{"formula": "MoCu2B4", "sg": "Immm", "xc": "PBEsol", "formation energy from the elements [eV/atom]": 0.01}
{"formula": "HfSn2S2Se4", "sg": "Cm, No. 8", "xc": "optPBE-vdW", "calculated VBM–CBM gap [eV]": 0.49}
{"formula": "V2GaC MAX phase", "case": "[1-100] axis strained by +1%, remaining dimensions unchanged", "xc": "r²SCAN", "average nearest-neighbor distance [Å]": 2.184, "minimum distance from Ga to its nearest neighbors [Å]": 2.699, "distance from Ga to its farthest first-shell neighbor [Å]": 2.939}
{"formula": "RhCo3N", "sg": "Pm-3m, No. 221", "xc": "LDA", "magnetization M [μB per atom]": 1.12}
{"formula": "Rh3Ni4", "sg": "C2/m, No. 12", "xc": "PET-OMat-S (machine-learned potential)", "average volume per atom [Å³/atom]": 12.3}
{"formula": "MnFeHfSi2", "sg": "I-4m2, No. 119", "xc": "LDA", "formation energy from the elements [eV/atom]": -0.64}
{"formula": "C10H16O5", "sg": "P1, No. 1", "case": "2 GPa", "measured": "C10H16O5 (P1) at ambient pressure: volume 8.60 Å³/atom (200 K, diffraction)", "xc": "PET-OMAD-S+D3(BJ) (machine-learned potential)", "average volume per atom [Å³/atom]": 7.2}
{"formula": "Ca2ZnNSb", "sg": "P2_1/m, No. 11", "case": "(100) in-plane biaxial strain of +0.5%", "xc": "r²SCAN", "average volume per atom [Å³/atom]": 22.1}
{"formula": "TaNb5Mo6", "sg": "Immm", "case": "-1.5% biaxial strain in the (100) plane", "xc": "r²SCAN", "D(E) averaged from about 0.4 eV below to about 0.4 eV above EF [states/eV per atom]": 0.658, "strain energy per atom [meV atom⁻¹]": 7.796, "mean in-plane stress σ∥ (positive = tensile) [GPa]": -4.913}
{"formula": "KPH", "sg": "P1, No. 1", "case": "[100] axis strained by +3%, remaining dimensions unchanged", "xc": "HSE06", "calculated VBM–CBM gap [eV]": 2.86}
{"formula": "C20H12N4NiS8", "sg": "P-1, No. 2", "case": "2 GPa", "xc": "HSE06+D3(BJ)", "max. atomic spin moment ms [μ_B]": 0.240}
{"formula": "CoNi3Si4", "sg": "Pmc2_1, No. 26", "case": "(001) in-plane biaxial strain of -1.5%", "xc": "r²SCAN", "distance from Ni to its farthest first-shell neighbor [Å]": 2.699, "(001) out-of-plane strain [%]": 1.500}
{"formula": "RbMgP", "sg": "P4/nmm, No. 129", "xc": "PET-OMAD-S (machine-learned potential)", "lowest zone-center optical phonon frequency (negative if imaginary) [cm⁻¹]": 72.77}
{"formula": "Ba2LaBiO6", "sg": "C2/m", "xc": "SOGGA", "formation energy from the elements [eV/atom]": -2.45}
{"formula": "KV2Br6", "sg": "P-31m, No. 162", "case": "magnetic moments reversed on every other (11-20) plane", "xc": "SOGGA", "remark": "doubtful: it includes the strain energy of another functional's geometry", "energy relative to the ferromagnetically initialized configuration [meV per V atom]": 22.83}
{"formula": "B4P3As", "sg": "I-42m, No. 121", "case": "[001] axis strained by -3%, remaining dimensions unchanged", "xc": "GW (G0W0 from HSE06)", "calculated smallest direct gap [eV]": 1.776}
{"formula": "Gd3Pb7", "sg": "Cmmm, No. 65", "xc": "r²SCAN", "average volume per atom [Å³/atom]": 28.8}
{"formula": "Nb2PbC", "sg": "P6_3/mmc, No. 194", "case": "in the Nb2GaC lattice", "xc": "OFR2", "D(E) averaged from about 0.2 eV below to about 0.2 eV above EF [states/eV per atom]": 0.410}
{"formula": "AuAlTeSe", "sg": "P4mm, No. 99", "xc": "MACE-MPA-0 (machine-learned potential)", "average volume per atom [Å³/atom]": 23.4}
{"formula": "Ta2Pt2Se5Te3", "sg": "P3m1, No. 156", "xc": "HSE06", "remark": "doubtful: it includes the strain energy of another functional's geometry", "formation energy from the elements [eV/atom]": -0.50}
{"formula": "C20H12As4S4", "sg": "C2/c, No. 15", "xc": "HSE06+D3(BJ)", "formation energy from the elements [eV/atom]": 0.11}
{"formula": "Sn2PtS6", "case": "sheet", "xc": "MS0", "conduction band minimum below the vacuum level [eV]": 4.63}
{"formula": "Hg3SSe2", "sg": "P3m1, No. 156", "case": "under uniaxial strain of -1% in the [0001] direction", "xc": "MACE-MPA-0 (machine-learned potential)", "strain energy per atom [meV atom⁻¹]": 0.494, "uniaxial stress σ (positive in tension) [GPa]": -0.528}
{"formula": "Ag2NiAu", "sg": "P4/mmm", "case": "at 1.5 GPa", "xc": "HSE06", "calculated VBM–CBM gap [eV]": 0.00}
{"formula": "TiMoAuAl5", "sg": "Pmm2, No. 25", "xc": "PBEsol", "θD from the mean sound velocity [K]": 463.3}
{"formula": "CaZnOTe", "sg": "P6_3mc, No. 186", "case": "in the SrZnOTe lattice", "xc": "evGW0@PBEsol", "calculated VBM–CBM gap [eV]": 2.78}
{"formula": "Pd2In3", "sg": "P-3m1, No. 164", "case": "(10-10) in-plane biaxial strain of -2%", "xc": "PBEsol", "D(E) averaged from about 0.2 eV below to about 0.2 eV above EF [states/eV per atom]": 0.285, "mean in-plane stress σ∥ (positive = tensile) [GPa]": -3.844}
{"formula": "RuF2Cl2", "sg": "Cmmm, No. 65", "case": "in the RuF2Br2 lattice", "xc": "rVV10+SOC", "magnetization M [μB per atom]": 0.40}
{"formula": "Sb2InSn", "sg": "P4/mmm, No. 123", "case": "(001) in-plane biaxial strain of -1%", "xc": "HSE06", "remark": "doubtful: the k-mesh, or the interpolation on it, may be too coarse", "D(E) averaged from about 0.2 eV below to about 0.2 eV above EF [states/eV per atom]": 0.462, "Fermi-surface average of vF [10⁵ m/s]": 9.027}
{"formula": "FePdNi6", "sg": "P-6m2, No. 187", "xc": "EAM (force field)", "elastic tensor component C44 [GPa]": 44.96, "VRH Poisson's ratio": 0.325, "vL (polycrystal) [km/s]": 4.994, "polycrystalline transverse sound velocity [km/s]": 2.542, "θD from the mean sound velocity [K]": 374.6}
{"formula": "Sc4Zr2Al2SiC", "sg": "I4/mmm", "case": "-1.2% uniaxial strain along [100]", "xc": "PET-OMat-S (machine-learned potential)", "strain energy per atom [meV atom⁻¹]": 1.080, "uniaxial stress σ (positive in tension) [GPa]": -1.388}
{"formula": "CaK2Se2", "sg": "P-3m1, No. 164", "case": "(10-10) in-plane biaxial strain of +1.6%", "xc": "HSE06", "calculated VBM–CBM gap [eV]": 2.85}